Computed values

Au3 Ba2 Si1 (Imm2), spin-orbit: if heavy by Ziman's formula (on r2SCAN's electron-phonon coupling, with PBEsol's spin-orbit correction) -> (1/ρ)(dρ/dT) of the phonon-limited resistivity at 300 K in r2SCAN with any SOC correction 0.351 % per K
LaSiO (P4/nmm) by r2SCAN -> net spin moment 0.00 μB per atom
Ca1 Na1 O6 Ta1 Ti1 (Pc) by r2SCAN+rVV10 -> density ρ 5.69 g/cc, energy relative to competing phases 12 meV per atom, E_coh 6.58 eV atom⁻¹
Cu1 Nb1 Si2 (P4/nmm), (102) surface by r2SCAN -> work function 4.54 eV
Sr2La2MgZr3O12 (P1), (100) surface by r2SCAN -> surface energy 1.32 J m-2
Bi4 Ca3 (Fdd2), (331) surface by r2SCAN -> surface energy 0.47 J m-2
C1 Mo1 Ta1 (C2/m) by r2SCAN -> net spin moment 0.00 μB per atom
Al3 Ge2 Ir1 Sc3 (P-62m) by r2SCAN -> plasma energy ħω_p (r2SCAN) 2.80 eV, ρ(300 K) for 8 nm × 8 nm wire from r2SCAN 53.0 uOhm cm, ρph(77 K) from Ziman's formula with r2SCAN 5.14 uOhm cm, τ_Drude (300 K, r2SCAN) 14.9 fs, phonon-limited TCR at 300 K 0.380 % per K, resistivity anisotropy ρ_max/ρ_min (r2SCAN) 1.15
Hf1 O5 Te1 (P21/c), wavelength: 193, thickness: 2000, diameter: 80, bias: 5, gap: HSE06, bands: semilocal by a photodiode's simulation (drift-diffusion, with HSE06's gap and AMSET on r2SCAN's bands) -> photodiode cut-off frequency 2.35 GHz, QE at 193 nm 100 %, bandwidth-efficiency product (BEP) 2.35 GHz, saturation photocurrent density 254.8 A/cm²
Ba2 K1 Nb3 O9 (P-3m1), (10-10) surface by r2SCAN -> surface energy 1.31 J m-2
Al4 Co1 Pt2 (R-3m) by PBEsol -> volume per atom 14.5 Å^3/atom
V3Si (trivanadium silicide) (P42/n) by r2SCAN -> shear modulus 52 GPa, tensile modulus 143 GPa [measured: V3Si (Pm-3n): Young's modulus = 213 GPa (ultrasonic)]
wurtzite cadmium(II) sulfide (P63mc) by HSE06 -> net spin moment 0.00 μB per atom
Mg4 S1 Se2 Te1 (Pmn21), temperature: 300 by r2SCAN -> κph ∥ c (300 K, BTE, r2SCAN) 8.57 W m-1 K-1
Pt4 Ti1 Zn3 (Pmma), (001) surface by r2SCAN -> surface energy 1.44 J m-2
CdGa4P4S (Cm) by HSE06 -> enthalpy of formation -0.54 eV atom⁻¹
Cd4 Ge1 Se6 (Cc) by r2SCAN+rVV10 -> density ρ 5.69 g/cc, energy relative to competing phases 1 meV per atom, E_coh 2.94 eV atom⁻¹ [measured: density = 5.57 g/cm³ (monoclinic, directly measured density)]
Cs2 Se3 Sn1 (C2/m), (001) surface by r2SCAN+rVV10 -> surface energy 0.24 J m-2
MnIn2F6 (Pnma) by r2SCAN+U -> largest atomic magnetic moment 4.24 μB, saturation magnetization 0.00 T, energy change from FM to the most stable non-FM ordering -4 meV per magnetic atom
Zr3InN (Cmcm) by r2SCAN -> density ρ 7.21 g/cc, energy relative to competing phases -52 meV per atom, E_coh 5.91 eV atom⁻¹, electronic density of states at the Fermi level N(EF) 0.48 per eV per atom
K2 O7 Sn3 (Pnma) by r2SCAN -> enthalpy of formation -1.89 eV atom⁻¹
Bi2 Ni1 O6 (P42/mnm), temperature: 300, grain: 20, mass of: Bi, mass: 54.5 by Boltzmann equation in r2SCAN+U, with Bi's mass set to 54.5 -> mean fractional linewidth ⟨Γ/ω⟩ at T = 300 K from the phonon BTE (r2SCAN+U, one element assigned a different mass) 1.23 %, relative coherence contribution to the lattice thermal conductivity at 300 K (BTE, r2SCAN+U, mass of one element modified) 3.57 %, relative contribution of four-phonon processes to the scattering of heat-carrying modes at 300 K, from the r²SCAN+U Boltzmann transport equation with the atomic mass of one element modified 14.6 %, Λ50 at 300 K (phonon BTE, r2SCAN+U, mass of one element changed) 32.7 nm
β-iron monoboride (Pnma), (211) surface by r2SCAN -> surface energy 2.41 J m-2
Rb2 S3 Sn2 (I213) by AMSET without the carriers' screening of phonons (r2SCAN's bands fitted to HSE06's, with spin-orbit coupling) -> AMSET-calculated hole mobility μh at 600 K 18 cm²/(V s), AMSET-calculated p-type power factor maximized over carrier concentration at 600 K 2.6 μW/(cm K²), p-type Seebeck coefficient S (10¹⁹ cm⁻³, 600 K, AMSET) 275 μV K⁻¹, maximum p-type thermoelectric figure of merit at 600 K (assumed κL) 0.14, hole drift mobility along the second-best axis at T = 600 K from AMSET 18 cm²/(V s), inverse hole lifetime due to polar phonons in the impurity-free crystal at 600 K 169.9 per ps
Hf7 O16 Sr2 (R-3) by the Bethe-Salpeter equation (on r2SCAN's bands) -> S1 exciton binding energy (BSE) 0.924 eV, exciton singlet–triplet splitting 36.3 meV, oscillator strength f of the lowest-energy bright exciton, maximized over light polarization 0.217 per nm³, total oscillator strength of the lowest bright exciton 0.14 per nm³, energy of the first non-dark singlet exciton relative to the lowest singlet 37 meV, energy of the first bright exciton relative to the lowest singlet exciton 37 meV
LaGe (lanthanum monogermanide) (Cmcm), (111) surface by r2SCAN -> work function 3.13 eV
Cl1 K1 Mo1 O5 P1 (P4/nmm) by r2SCAN+U -> net spin moment 0.00 μB per atom
HgO2 (Pbca) by r2SCAN with the gap of HSE06, with independent particles -> largest principal refractive index in the long-wavelength limit 2.43, E0 (Wemple-DiDomenico model) 5.5 eV
MgAl2GeN4 (I-42m) by DD-r2SCANH with spin-orbit coupling -> calculated energy band gap 5.63 eV
Be2Si2AsP3 (C2) by a thermal average over PBEsol's bands (fitted to HSE06's) -> n-type conductivity effective mass 0.38 m₀
Cd1 Mg4 Se5 (P3m1), temperature: 300 by Boltzmann equation in the hybrid HSE06 -> average lattice thermal conductivity at 300 K from the Boltzmann transport equation (HSE06) 8.93 W m-1 K-1, phonon thermal conductivity κph in the direction where it is lowest, from the Boltzmann equation with HSE06 at 300 K 4.54 W m-1 K-1, κL anisotropy (max/min) at 300 K from the HSE06 phonon BTE 2.45, mean frequency-normalised phonon linewidth at 300 K from HSE06 Boltzmann transport 1.02 %
B1 Co1 W1 (Pnma) by r2SCAN -> volume per atom 10.1 Å^3/atom [measured: volume = 10.20 Å³/atom (diffraction)]